{"compound": "monoclinic ordered CoGe0.5Si0.5", "space_group": "P21, No. 4", "method": "PET-MAD-S 1.6+D3(BJ) (machine-learned potential)", "remark": "without LO-TO splitting", "highest phonon wavenumber at q = 0 (without LO–TO splitting) [cm^-1]": 434}
{"compound": "tetragonal ordered Sr0.5Ca0.5HfO3", "space_group": "P4/mmm, No. 123", "method": "GGA-PBEsol", "density [g cm⁻³]": 7.104, "mean nearest-neighbor separation [angstrom]": 2.203, "a [angstrom]": 4.079, "cell parameter along the c axis [angstrom]": 8.157, "mean Hf-site bond distance (CN = 6) [angstrom]": 2.039}
{"compound": "wurtzite InP", "space_group": "P63mc", "lab value": "InP (P63mc): a = 4.142, c = 6.801 Å (nanostructure, X-ray diffraction); InP (cubic, F-43m): density 4.79 g/cm³", "method": "GGA-PBEsol", "density [g cm⁻³]": 4.770, "mean nearest-neighbor separation [angstrom]": 2.543, "a [angstrom]": 4.149, "cell parameter along the c axis [angstrom]": 6.808, "mean P-site bond distance (CN = 4) [angstrom]": 2.545}
{"compound": "orthorhombic H2Cd2SiO5", "space_group": "Imm2, No. 44", "method": "revTPSS", "remark": "doubtful: it includes the strain energy of another functional's geometry", "formation energy [eV/atom]": -1.48}
{"compound": "ScAlS2Se", "space_group": "P2/m", "method": "PET-OMat-S (machine-learned potential)", "arithmetic mean of the Voigt and Reuss shear moduli [GPa]": 31.16, "polycrystalline Young's modulus (Hill) [GPa]": 78.49}
{"compound": "orthorhombic intermetallic Fe7Ni", "space_group": "Cmmm, No. 65", "method": "GGA-PBEsol", "mean atomic volume [Å3/atom]": 11.0}
{"compound": "CuSe", "space_group": "P42/mmc", "method": "MACE-MPA-0 (machine-learned potential)", "C44 [GPa]": 4.16}
{"compound": "tetragonal intermetallic Be12Ta", "space_group": "I4/mmm, No. 139", "system": "+3% biaxial strain in the (100) plane", "method": "GGA-PBEsol", "remark": "doubtful", "strain-induced change in total energy [meV per atom]": 16.63}
{"compound": "InGaSbAs", "space_group": "Cm", "method": "GGA-PBEsol", "formation energy [eV/atom]": -0.13}
{"compound": "rutile TiO2", "space_group": "P42/mnm, No. 136", "lab value": "band gap 3.05 eV (rutile)", "method": "RPBE", "calculated E_gap [eV]": 1.94}
{"compound": "monoclinic palladium nickel germanide (PdNi3Ge4)", "space_group": "Pm, No. 6", "system": "+1% uniaxial strain along [010]", "method": "SevenNet-0 (machine-learned potential)", "mean atomic volume [Å3/atom]": 14.4}
{"compound": "orthorhombic hafnium titanium niobium nitride (Hf2TiNbN4)", "space_group": "Pmn21, No. 31", "method": "PET-OMAD-S (machine-learned potential)", "formation energy [eV/atom]": -1.75}
{"compound": "trigonal tin lead silicide (Sn2PbSi)", "space_group": "P3m1, No. 156", "method": "PET-OMAD-S (machine-learned potential)", "C44 [GPa]": 13.60}
{"compound": "monoclinic intermetallic TiNb7", "space_group": "P2/m, No. 10", "method": "r²SCAN", "mean Nb-site bond distance (CN = 8) [angstrom]": 2.852}
{"compound": "trigonal HfSSe", "space_group": "P3m1, No. 156", "system": "at 0.5 GPa", "method": "PBE+D3(BJ)", "remark": "without LO-TO splitting", "highest phonon wavenumber at q = 0 (without LO–TO splitting) [cm^-1]": 306}
{"compound": "trigonal GaBNP", "space_group": "P3m1, No. 156", "method": "WC", "formation energy [eV/atom]": -0.44}